Calculated properties

| formula | space group | system | method | remark | result | lab value |
|---|---|---|---|---|---|---|
| rhombohedral In2GaAl2Sb5 | R3m, no. 160 | - | PBE+D3 | doubtful | Debye temperature ΘD from the average sound velocity 226.7 K | - |
| 2H-Au | - | under biaxial strain of +0.8% in the (11-20) plane | PET-OMat-S (machine-learned potential) | without LO-TO splitting | highest phonon wavenumber at q = 0 (without LO–TO splitting) 130 cm-1 | - |
| marcasite FeTe2 | - | uniaxially strained by -2% along [010] | PET-OMat-S (machine-learned potential) | without LO-TO splitting | highest phonon wavenumber at q = 0 (without LO–TO splitting) 273 cm-1 | - |
| monoclinic CuGaW2O8 | P2, no. 3 | under biaxial strain of -1.5% in the (001) plane | PBEsol | - | energy relative to the unstrained structure 4.173 meV per atom; average in-plane stress (tensile positive) -4.334 GPa | - |
| α-Si3N4 | P31c, no. 159 | under biaxial strain of +1.5% in the (0001) plane | HSE06@PBE | - | calculated electronic band gap 5.83 eV | unstrained Si3N4 (P31c): optical gap = 5.6 eV (powder, diffuse reflectance edge) |
| orthorhombic Ga2B3N4P | Imm2, no. 44 | with the lattice vectors of Al2B3N4P | r2SCAN | - | hole eff. mass (directional harmonic avg.) 0.388 m0 | - |
| orthorhombic In2Ga3P2As3 | Imm2, no. 44 | - | PBE | - | formation energy per atom -0.29 eV/atom | - |
| Ca2AgPb | Amm2 | - | PBE | - | formation energy per atom -0.40 eV/atom | - |
| tetragonal SrAgSCl | P4/nmm, no. 129 | - | HSE06@PBE | - | calculated lowest direct bandgap 2.189 eV | - |
| rock salt CdTe | - | - | LDA | - | mean atomic volume 26.3 Å3/atom | CdTe (F-43m): volume = 34.01 Å³/atom (diffraction) |
| tetragonal ScInAlN3 | I4mm, no. 107 | - | PBEsol | - | lattice parameter along the a axis 3.153 angstrom; c-axis length 13.14 angstrom; ρ 5.818 g/cc; mean nearest-neighbour distance 2.078 angstrom; shortest N–neighbor distance in the first coordination shell 2.034 angstrom; maximum distance from N to its first-shell neighbors 2.427 angstrom | - |
| AgCuNiSn | Pmn21 | - | MACE-MPA-0 (machine-learned potential) | - | mean atomic volume 15.4 Å3/atom | - |
| C15 LaPt2 | Fd-3m | - | PET-MAD-S 1.6 (machine-learned potential) | - | mean atomic volume 20.0 Å3/atom | volume = 19.58 Å³/atom (diffraction) |
| monoclinic Sr2RuSnO6 | C2/m, no. 12 | uniaxially strained by +3% along [001] | PBE | - | net magnetic moment μ 0.20 μ_B/atom | - |
| tetragonal Na2CaZnF6 | P4/mmm, no. 123 | - | PBEsol | - | calculated lowest direct bandgap 4.683 eV | - |
| cubic PbZrO3 | Pm-3m, no. 221 | at 20 gigapascals | PBE | - | mean atomic volume 13.2 Å3/atom | PbZrO3 (Pbam) at ambient pressure: volume = 14.27 Å³/atom (100 K, diffraction) |